DFT results

We ran DFT-PBEsol on ordered Cd0.75Zn0.25Se [P3m1] (+3% shear, axes [11-20] and [1-100]) and found that its direction-averaged hole mass mh (harmonic mean) is 0.146 m_e.
We ran MACE-MPA-0 (machine-learned potential) on Cu2InGaO4 [P-3m1] (+1.2% uniaxial strain along [1-100]) (remark: without LO-TO splitting) and found that its ω_max(Γ) is 657 cm⁻¹.
When SnPdCuAg [Pmm2] (at the lattice parameters of AgCuNiSn) is calculated with DFT-PBEsol, the mean nearest-neighbour distance is 2.658 Å and the average nearest-neighbor distance at the 12-coordinate Pd site is 2.763 Å.
We ran PET-OMAD-S (machine-learned potential) on GeSi2N4 [P21/m] (under an applied pressure of 10 GPa) and found that its atomic volume is 10.6 Å³ per atom.
When t-HfO2 is calculated with MACE-MPA-0+D3(BJ) (machine-learned potential), the modulus of rigidity (Hill average) is 57.55 GPa, the E_Hill is 156.5 GPa, the stiffness matrix element C11 is 372.9 GPa, the stiffness matrix element C12 is 250.1 GPa, the stiffness matrix element C13 is 49.06 GPa and the stiffness matrix element C33 is 301.6 GPa. When HfO2 (P21/c) is measured, the shear modulus is 109.2 GPa (powder, sonic resonance at room temperature). When HfO2 (monoclinic, P21/c) is measured, the Young's modulus is 240 GPa (298 K).
When SnTa3 [Pm-3m] is calculated with DFT-PBEsol, the electronic density of states near the Fermi level (within about 0.2 eV) is 0.973 states/eV per atom.
We ran SevenNet-l3i5 (machine-learned potential) on a 2D slab of CuSe (at the lattice parameters of FeSe) and found that its minimum optical phonon frequency ω_min at the Γ point (imaginary modes negative) is 97.48 cm⁻¹.
When Al4LiPd [R-3m] (under an applied pressure of 7.5 GPa) is calculated with DFT (LDA), the calculated Eg is 0.00 eV.
We ran DFT-PBEsol on Nb2InScO8 [P2] and found that its cell parameter a is 4.836 Å, its length of lattice vector b is 5.731 Å, its lattice parameter c is 5.108 Å, its mass per unit volume is 5.555 g/cm3, its mean nearest-neighbour distance is 1.945 Å and its conventional-cell β is 91.06 °.
When BiSeCl [Pnma] (under an applied pressure of 3 GPa) is calculated with DFT-PBE (remark: doubtful: the cell's symmetry or starting geometry may have kept it from a lower structure), the low-frequency dielectric constant is 21.7.
When ordered In0.75Al0.25N [Pm] is calculated with DFT-PBEsol, the calculated Eg is 0.36 eV.
When Cu3Ir [Cmmm] is calculated with DFT-PBEsol, the mass per unit volume is 12.73 g/cm3, the mean nearest-neighbour distance is 2.475 Å, the cell parameter a is 2.662 Å, the length of lattice vector b is 4.393 Å, the lattice parameter c is 8.541 Å and the average nearest-neighbor distance at the 14-coordinate Ir site is 2.746 Å.
When BiAgSr [P63/mmc] is calculated with PET-OMAD-S (machine-learned potential), the formation energy is -0.62 eV/atom.
When TiPtSiGe [Pmn21] (+3% uniaxial strain along [100]) is calculated with DFT (r2SCAN), the cell parameter a is 3.706 Å, the length of lattice vector b is 5.527 Å, the lattice parameter c is 6.283 Å, the mass per unit volume is 8.867 g/cm3, the mean nearest-neighbour distance is 2.554 Å and the shortest center-to-vertex distance in the Ge coordination polyhedron is 2.561 Å.
We ran MACE-MPA-0+D3(BJ) (machine-learned potential) on In2Sc2YN5 [R-3m] (uniaxial [1-100] strain of -2%) and found that its elastic strain energy is 4.778 meV atom⁻¹ and its uniaxial normal stress (compression negative) is -6.196 GPa.
When CdAl2SnO6 [P-6m2] is calculated with MACE-MPA-0 (machine-learned potential), the formation energy is -1.74 eV/atom.
We ran CHGNet 0.3.0 (machine-learned potential) on TaZrSiN [R3m] and found that its atomic volume is 14.6 Å³ per atom.
When KAlSnO4 [P31c] is calculated with MACE-MPA-0 (machine-learned potential) (remark: without LO-TO splitting), the ω_max(Γ) is 902 cm⁻¹.
When chalcopyrite-type ZnGeP2 (-3% equibiaxial strain in (001), other strain components zero) is calculated with PET-MAD-S 1.6 (machine-learned potential), the elastic strain energy is 20.14 meV atom⁻¹ and the mean biaxial stress (tension positive) is -5.763 GPa.
We ran DFT-PBEsol on ordered Cd0.2Zn0.8S [P3m1] (+2% equibiaxial strain in (0001), other strain components zero) and found that its calculated Eg is 1.41 eV. Experiment gives Cd0.2Zn0.8S (alloy, F-43m) a band gap of 3.25 eV (film, 190 nm, optical absorption).
We ran r²SCAN0 on Fe2ScAlO6 [R3] and found that its calculated Eg is 5.11 eV.
When Sb2WO6 [Aea2] (+1.5% biaxial strain in the (010) plane) is calculated with DFT-PBEsol, the calculated lowest direct bandgap is 1.368 eV. Experimentally, Sb2WO6 (P-1) has a band gap of 2.42 eV (nanostructure, UV-vis absorption edge of a suspension).
We ran DFT (r2SCAN) on HfMg [R-3m] and found that its cell parameter a is 3.054 Å, its lattice parameter c is 16.20 Å, its mass per unit volume is 7.720 g/cm3 and its mean nearest-neighbour distance is 3.054 Å.
When TaS4 [P4/mcc] is calculated with vdW-DF-C09, the electronic density of states near the Fermi level (within about 0.2 eV) is 0.217 states/eV per atom.
When tetragonal FeSi2 is calculated with PET-OMat-S (machine-learned potential), the modulus of rigidity (Hill average) is 112.3 GPa, the E_Hill is 277.1 GPa, the stiffness matrix element C11 is 318.4 GPa, the stiffness matrix element C12 is 79.00 GPa, the stiffness matrix element C13 is 83.40 GPa and the stiffness matrix element C33 is 451.0 GPa. Measurements on FeSi2 (Cmce) find a Young's modulus of 205 GPa.
We ran DFT-PBEsol on ordered InGa0.5Al0.5S3 [P-6m2] (under an applied pressure of 0.5 GPa) and found that its atomic volume is 20.5 Å³ per atom.
When PtHfS4 [C2/m] is calculated with optB88-vdW, the calculated Eg is 0.57 eV.
When wurtzite AlSb [P63mc] ((0001) plane strained biaxially by +0.5%) is calculated with DFT-PBE, the cell parameter a is 4.416 Å, the lattice parameter c is 7.217 Å, the mass per unit volume is 4.053 g/cm3, the mean nearest-neighbour distance is 2.704 Å, the shortest center-to-vertex distance in the Sb coordination polyhedron is 2.704 Å and the distance from Sb to its farthest first-shell neighbor is 2.708 Å. When unstrained AlSb (cubic, F-43m) is measured, the density is 4.26 g/cm³ (298 K).
We ran DFT (LDA) on ordered Sc0.75In0.25N [C2/m] (-3% equibiaxial strain in (001), other strain components zero) and found that its electron effective mass is 0.43 m_e.
When ordered Hf0.5Zr0.5Si0.5Ge0.5 [Pm] ((001) plane strained biaxially by +1%) is calculated with DFT (LDA), the electronic density of states near the Fermi level (within about 0.2 eV) is 0.309 states/eV per atom.
When AlAuY [F-43m] is calculated with DFT-PBEsol (remark: without LO-TO splitting), the ω_max(Γ) is 215 cm⁻¹.
We ran PET-OMat-S (machine-learned potential) on In4NPAs2 [P1] (P1-ordered, unlike-pair fraction 58%) and found that its modulus of rigidity (Hill average) is 28.45 GPa, its E_Hill is 73.59 GPa, its highest Γ-point phonon frequency of the simulation cell is 462.8 cm⁻¹, its energy relative to the Cm ordering with 46% unlike pairs is -8.532 meV atom⁻¹, its Poisson's ratio (Voigt–Reuss–Hill average) is 0.293 and its empirical Vickers hardness estimate is 4.296 GPa.